First-principles data

| Compound | Symmetry | Case | observed | Theory | Remark | Result |
|---|---|---|---|---|---|---|
| CoMnV₂P₂ | R3m, rhombohedral | - | - | MACE-MPA-0 (machine-learned potential) | - | volume 13.2 A^3/atom |
| Mo₂S₃Te | Imm2, orthorhombic | - | - | DFT (LDA) | - | calculated E_gap 0.31 eV |
| Pb₂SbVO₆ | Amm2, orthorhombic | - | - | HSEsol | - | calculated E_gap 0.00 eV |
| Cd₄As₂Se | P6̄m2, hexagonal | - | - | MACE-MPA-0 (machine-learned potential) | - | volume 31.1 A^3/atom |
| hexagonal GeSb4Te7 | P-3m1 | +1% biaxial strain in the (0001) plane | - | rVV10 | - | volume 33.4 A^3/atom |
| wurtzite-derived ZnSiN₂ | - | - | - | HSE06@PBE | - | calculated E_gap 4.94 eV |
| Zn₃CdO₄ | R3m, rhombohedral | - | - | DFT (r2SCAN) | - | heat of formation -1.47 eV/atom |
| FeCo₃ | P4/mmm, tetragonal | - | - | MACE-MPA-0 (machine-learned potential) | not the ground state | heat of formation 0.03 eV/atom |
| InBN₂ | R3m, rhombohedral | - | - | DFT-PBEsol | - | average electron effective mass 0.17 m₀ |
| inverse spinel SnCo₂O₄ | Imma, orthorhombic | - | - | DFT (r2SCAN) | - | net spin moment 0.00 μB per atom |
| MoVTa₂P₄ | Pm, monoclinic | under uniaxial strain of -2% in the [010] direction | - | DFT-PBE | - | distance from phosphorus to the furthest atom in its first coordination sphere 2.936 Å; average lateral strain 0.423 % |
| Ge2Sc2S2Te3 | Cm | - | - | DFT-PBE | - | average electron effective mass 0.59 m₀ |
| cubic Na₃SbSe₄ | - | - | volume = 26.38 Å³/atom (diffraction) | SevenNet-0 (machine-learned potential) | - | volume 26.8 A^3/atom |
| InTlSeTe | Ima2, orthorhombic | (010) in-plane biaxial strain of -1% | - | PET-OMAD-S (machine-learned potential) | - | volume 29.2 A^3/atom |
| Ta₂SnMnO₈ | C2/m, monoclinic | - | - | DFT-PBEsol | - | minimum first-shell coordination distance d_min of Sn 2.028 Å; distance from tin to the furthest atom in its first coordination sphere 2.077 Å |
| CdEu₂B₆O₁₂ | R3̄, rhombohedral | - | - | PBE+U | - | unit-cell edge length a 7.041 Å; lattice constant c 17.60 Å |